formula  space group  system  observed  theory  remark  result
Cu3Mo2O9  #62  (103) surface plane  -  r2SCAN  -  γ_surf 0.38 J/m²
Nd7Pt3  #186  -  -  r2SCAN  -  shear modulus μ 16 GPa; elastic modulus 44 GPa
HfCd  #129  (001) surface plane  -  r2SCAN  -  WF 3.88 eV
Y2HfO5  #62  -  -  r2SCAN  -  mean atomic volume 13.7 Å³ per atom
ThGeTe  I4/mmm  -  ThGeTe (tetragonal): density = 8.97 g/cm³ (powder, X-ray density)  r2SCAN  -  crystal density 8.72 g/cc; formation energy ΔE_cp relative to the most competing phases 10 meV atom⁻¹; cohesive energy 5.16 eV atom⁻¹; N(E_F) 0.20 per eV per atom
Cs4NaSnWO3F9  #160  (10-14) surface plane  -  r2SCAN  perhaps lowered by a distortion  γ_surf 0.34 J/m²
Na4P2Se6  #2  -  -  r²SCAN+rVV10  -  E_f -0.82 eV atom⁻¹
Mg2ZnO3  Immm  -  -  a hybrid's calculation of manganese's light (HSE06 ΔSCF on r²SCAN+U's structure, scaled to measurement)  -  emission energy E_em of Mn²⁺ 1.7 eV